PBE+D3 predicts that In2Ge2O7 (space group Fd-3m) has a calculated band gap of 0.99 eV. Experiment gives In2Ge2O7 (C2/m) a band gap of 4.43 eV.
optB88-vdW predicts that rock-salt PbTe (space group Fm-3m) has a volume of 35.2 Å³/atom. As measured, it has a volume of 33.90 Å³/atom (diffraction).
PBE gives ScAlN2 (space group P3m1) (at 3 GPa) a change in volume of -1.851 %.
PBE predicts that MnHgS2 (space group Cm) ((001) biaxial strain, ε = -1.6%) has a longest distance from S to its first shell of neighbours of 2.572 Å and a strain normal to the (001) plane of 1.354 %.
PBEsol gives Sc2MnSiN4 (space group P-6m2) a net magnetic moment of 0.53 μB/atom.
PBEsol gives Zn3Mg2O5 (space group R3m) ([0001] axis strained uniaxially by -3%) a hole mass (harmonic mean over directions) of 0.824 m_e.
PBE gives ε-FeSi (space group P213) ([111] axis strained uniaxially by +1.6%) (remark: doubtful: the gap is so narrow that the bands may be crossed or inverted) a calculated band gap of 0.12 eV. When unstrained FeSi (P213) is measured, the band gap is 0.04 eV (approximate, correlated semiconductor, low-temperature gap).
PBEsol predicts that wurtzite AlSb ((10-10) biaxial strain, ε = -0.75%) (remark: doubtful) has a mean electronic relative permittivity of 11.64. Experiment gives unstrained AlSb (F-43m) an electronic permittivity of 10 (300 K).
PET-MAD-S 1.6 (machine-learned potential) predicts that TiN (+2.4% (111) biaxial strain, out-of-plane dimension fixed) has an energy relative to the unstrained cell of 18.72 meV/atom and a mean in-plane stress, positive in tension of 12.61 GPa.
PBE predicts that SnSi3 (space group P-3m1) (keeping the GeSi3 lattice) has a calculated band gap of 0.00 eV.
GLLB-SC gives YScGa4N6 (space group Cm) (+1.2% biaxial strain in the (001) plane) a hole mass (harmonic mean over directions) of 2.048 m_e.
rev-vdW-DF2 predicts that MgGeO2 (space group P4mm) (under an applied pressure of 1.5 GPa) has a volume of 14.4 Å³/atom.
r2SCAN predicts that Co3Rh (space group Pm-3m) (remark: doubtful: it includes the strain energy of another functional's geometry) has a formation energy of -0.02 eV/atom.
PW91 gives L12 Cu3Pt a density of states within about 0.2 eV of the Fermi level of 0.431 states/eV per atom and a mean Fermi velocity of 6.048 10⁵ m/s.
PBE0@PBE predicts that matlockite-type SrFCl ([100] axis strained uniaxially by +1.5%) has a calculated smallest direct gap of 8.122 eV.
PBEsol predicts that Sn2Cu3Ag3 (space group Pmm2) ((001) biaxial strain, ε = +0.75%) has a lattice constant a of 4.524 Å, a lattice constant b of 5.844 Å, a lattice constant c of 4.903 Å, a density of 9.628 g/cm³, a mean distance to the nearest neighbour of 2.733 Å and a shortest distance from Cu to its first shell of neighbours of 2.701 Å.
PBE predicts that HfTiN2 (space group Pmmn) has a density of states within about 0.2 eV of the Fermi level of 0.318 states/eV per atom, a shear modulus (Hill average) of 144.6 GPa, a Young's modulus (Hill average) of 365.5 GPa, a Poisson's ratio (Hill average) of 0.264, a longitudinal speed of sound in a polycrystal of 6.765 km/s and a transverse speed of sound in a polycrystal of 3.833 km/s.
PET-OMat-S (machine-learned potential) gives Nb2O5 (space group P2/m) ([010] axis strained uniaxially by -2%) a volume of 14.3 Å³/atom. Measurements on unstrained Nb2O5 (C2/c) find a volume of 11.91 Å³/atom (diffraction).
LDA predicts that Bi4PO4I (space group C2/m) has a calculated smallest direct gap of 0.226 eV.
PBEsol predicts that ZrHfO4 (space group P21/m) has a density of 8.023 g/cm³, a mean distance to the nearest neighbour of 2.063 Å, a lattice constant a of 5.786 Å, a lattice constant b of 3.446 Å, a lattice constant c of 7.360 Å and a β of the conventional cell of 109.7 °.
WC gives NbCuO3 (space group R3c) a calculated band gap of 0.54 eV. When NbCuO3 (C2/m) is measured, the band gap is 2.0 eV (approximate value).
PBE gives CeOSe (space group F-43m) a formation energy of -1.84 eV/atom.
rev-vdW-DF2 gives Ta2Te (space group P4/nmm) a density of states within about 0.2 eV of the Fermi level of 0.722 states/eV per atom.
PBEsol gives In3AlN4 (space group P-43m) (remark: doubtful) a hole mass (harmonic mean over directions) of 0.939 m_e.
PBE+D3(BJ) gives GaCuO2 (space group P3m1) a volume of 11.7 Å³/atom. As measured, GaCuO2 (R-3m) has a volume of 11.32 Å³/atom (diffraction).
PBEsol predicts that CuPt-ordered GaAlAs2 (space group R3m) has a lattice constant a of 4.023 Å, a lattice constant c of 19.70 Å, a density of 4.450 g/cm³, a mean distance to the nearest neighbour of 2.461 Å, a shortest distance from Al to its first shell of neighbours of 2.459 Å and a longest distance from Al to its first shell of neighbours of 2.462 Å.
PBE+U predicts that MnCs2Ge3O9 (space group P63/m) has a net magnetic moment of 0.00 μB/atom.
PBE gives InSc3N4 (space group R-3m) (under an applied pressure of 20 GPa) a calculated band gap of 0.59 eV.
CHGNet 0.3.0 (machine-learned potential) gives Ta3VO8 (space group P2/m) (+2% biaxial strain in the (001) plane) a volume of 12.2 Å³/atom.
SevenNet-l3i5 (machine-learned potential) gives In2ZnSe2Te2 (space group C2) a volume of 32.0 Å³/atom.
PBE gives Hg2B (space group Pnnm) (keeping the Ag2B lattice) a mean distance to the nearest neighbour of 2.155 Å and a mean distance from the Hg site to its 3 nearest neighbours of 2.272 Å.
PBEsol predicts that calcio-olivine (Ca2SiO4) has a longest distance from Si to its first shell of neighbours of 1.666 Å.